Simulation summary

## ordered In0.5Ga0.5AlO3 (space group P-3m1), Sn-on-Al substitution (Sn_{Al}), 1 in 8
PET-OMat-S (machine-learned potential) results
substitution energy: 5.23 eV

## L12 yttrium trialuminide (space group Pm-3m), Pb-on-Al substitution (Pb_{Al}), 1 in 24
PET-MAD-S 1.6 (machine-learned potential) results
substitution energy: 0.47 eV

## LaIr3 (space group C2/m), neutral C interstitial defect (C_{i}), 36-atom cell, Ir-rich
PBEsol results
defect formation energy: 1.92 eV

## bcc chromium metal
WC results
remark: doubtful
volume: 11.2 Å³/atom
expt.: volume 11.99 Å³/atom (diffraction)